Calculated properties

When W2MoN3 (Amm2) is calculated with MACE-MPA-0 (machine-learned potential) (remark: without LO-TO splitting), the highest optical phonon frequency at Γ is 584 1/cm.

We ran GGA-PBEsol on zinc-blende GaAs (F-43m) (+2.25% shear strain between [110] and [001]) (remark: without LO-TO splitting) and found that its highest optical phonon frequency at Γ is 270 1/cm. In experiments on unstrained GaAs (F-43m), the highest zone-centre phonon is 269 cm⁻¹ (far-infrared ellipsometry).

When NaSr2AsI2 (P-6m2) is calculated with GGA-PBEsol (remark: without LO-TO splitting), the highest optical phonon frequency at Γ is 185 1/cm.

We ran GFN1-xTB (tight binding) on trigonal Al3 As5 Ga3 Sb1 (P3m1) (+2% (0001) biaxial strain) (remark: without LO-TO splitting) and found that its highest optical phonon frequency at Γ is 343 1/cm.

We ran GGA-PBEsol on rhombohedral indium copper oxide InCu3O2 (R-3m) (remark: without LO-TO splitting) and found that its highest optical phonon frequency at Γ is 610 1/cm.

When GeSSe (P3m1) is calculated with rev-vdW-DF2 (remark: without LO-TO splitting), the highest optical phonon frequency at Γ is 331 1/cm.

When Ca2InVO6 (P21/c) is calculated with CHGNet 0.3.0 (machine-learned potential) (remark: without LO-TO splitting), the highest optical phonon frequency at Γ is 664 1/cm.

We ran PET-MAD-S 1.6 (machine-learned potential) on Pb4SSeTe2 (Pmm2) (remark: without LO-TO splitting) and found that its highest optical phonon frequency at Γ is 163 1/cm.

We ran PBE+D3(BJ) on β-InSe (P63/mmc) (-3% biaxial strain in the (0001) plane) (remark: without LO-TO splitting) and found that its highest optical phonon frequency at Γ is 235 1/cm. As measured, unstrained InSe (P63/mmc) has a highest zone-centre phonon of 226.7 cm⁻¹ (single crystal, Raman).

We ran rVV10 on HfSSe (P3m1) (remark: without LO-TO splitting) and found that its highest optical phonon frequency at Γ is 291 1/cm.

We ran DFT-LDA on Pb2SnS3 (Immm) (remark: without LO-TO splitting) and found that its highest optical phonon frequency at Γ is 218 1/cm.

When tetragonal ordered Ge0.25Si0.75 (P-4m2) (-1% (100) biaxial strain) is calculated with PET-MAD-S 1.6 (machine-learned potential) (remark: without LO-TO splitting), the highest optical phonon frequency at Γ is 502 1/cm. When Ge0.25Si0.75 (diamond-type random alloy, Fd-3m) is measured, the highest zone-centre phonon is 502 cm⁻¹ (film, 300 K, Raman scattering).